MACE-MPA-0 (machine-learned potential) predicts that W3Mo3Ni2 in P4mm, tetragonal has a frequency of the lowest Γ-point optical mode (negative values denote imaginary frequencies) of 88.41 cm⁻¹.
PBEsol+DMFT gives V5S4 in I4/m, tetragonal a maximum dynamically screened moment of a d shell in the paramagnetic state of 0.225 μB, a largest instantaneous d-electron local moment of 1.858 μB and a QP mass enhancement of 1.311.
GGA-PBEsol gives RuSb in Pnma, orthorhombic ((010) biaxial strain, ε = +0.8%) an electronic density of states near the Fermi level (within about 0.2 eV) of 0.966 states/eV per atom, a strain energy of 0.747 meV/atom and an average of the two in-plane principal stresses (tension taken as positive) of 0.900 GPa.
PET-OMat-S (machine-learned potential) predicts that ReNi5Al in P4/mmm, tetragonal (same cell size and shape as MnNi5Al) has a GH of 68.47 GPa, a VRH-averaged elastic modulus E of 184.1 GPa, a stiffness matrix element C11 of 263.4 GPa, a stiffness matrix element C12 of 205.8 GPa, a stiffness matrix element C13 of 164.8 GPa and a stiffness matrix element C33 of 211.0 GPa.
GGA-PBEsol predicts that CaCoS2O8 in C2/m (+0.5% uniaxial strain along [100]) has a maximum site-projected spin moment of 2.609 μB, a strain energy of -0.004 meV/atom and a uniaxial stress (tension positive) of 0.350 GPa.
r²SCAN predicts that CaAg2CuF8 in I-4 has a formation enthalpy of -2.08 eV/atom.
HISS gives CH4As2O in P-421m, tetragonal (under an applied pressure of 3 GPa) (remark: doubtful) a CBM effective mass of 0.64 m0.
MACE-MPA-0 (machine-learned potential) predicts that Y4STe5 in C2/m has an average volume per atom of 33.5 Å³ per atom.
GGA-PBEsol predicts that PbBi2O6 in P-31m, trigonal (under an applied pressure of 7.5 GPa) has an average volume per atom of 14.6 Å³ per atom.
r²SCAN gives Cu2ZnSiS2Te2 in C2, monoclinic an average volume per atom of 21.9 Å³ per atom.
GGA-PBEsol gives In8Sn3 in C2/m, monoclinic (remark: doubtful: the k-mesh, or the interpolation on it, may be too coarse) an electronic density of states near the Fermi level (within about 0.4 eV) of 0.422 states/eV per atom.
DFT-LDA gives GeSi2O6 in C222 (-0.8% biaxial strain in the (001) plane) a computed minimum direct band gap of 4.599 eV.
r²SCAN predicts that NiMoCl6 in R-3, rhombohedral has a ρ_calc of 3.581 g/cc, an average nearest-neighbor distance ⟨dNN⟩ of 2.386 Å, a unit-cell parameter a of 6.012 Å, a lattice parameter c of 16.33 Å and an average distance from the Cl site to its 2 nearest neighbors of 2.394 Å.
GGA-PBEsol gives Tl2SnSeTe in P21/m, monoclinic a computed minimum direct band gap of 0.414 eV.
Measurements on unstrained ZrMo2O8 (C2/c) find a volume of 13.00 Å³/atom (diffraction). MACE-MPA-0+D3(BJ) (machine-learned potential) gives ZrMo2O8 in P-3m1 (+2% uniaxial strain along [1-100]) an average volume per atom of 17.3 Å³ per atom.
rev-vdW-DF2 gives MoSe2 in R-3m, rhombohedral (same cell size and shape as SnSe2) a magnetic moment per atom of 0.11 μ_B/atom.
OFR2 predicts that Fe2Ni3Cu in P4/mmm, tetragonal has an electronic density of states near the Fermi level (within about 0.2 eV) of 0.673 states/eV per atom, a spin polarization P close to the Fermi level of -47.79 % and a maximum site-projected spin moment of 2.637 μB.
PET-MAD-S 1.6 (machine-learned potential) predicts that Ga6AlN6Sb in R3m, rhombohedral (remark: without LO-TO splitting) has a top zone-centre optical mode of 776 cm⁻¹.
PET-MAD-S 1.6 (machine-learned potential) predicts that KCuF6 in R-3 (remark: without LO-TO splitting) has a top zone-centre optical mode of 666 cm⁻¹.
GGA-PBEsol predicts that HfOSe in P4/nmm (-1.5% biaxial strain in the (110) plane) has a computed energy band gap of 0.59 eV.
r²SCAN predicts that MgZr2ScRu2 in I4mm, tetragonal has a formation enthalpy of -0.47 eV/atom.
r²SCAN gives HfTi3CrC5 in R3m, rhombohedral a formation enthalpy of -0.76 eV/atom.
RS-DDH predicts that HfPtSSe3 in Pm has a computed minimum direct band gap of 1.064 eV.
r²SCAN gives SiCP2 in P1 an average volume per atom of 16.0 Å³ per atom.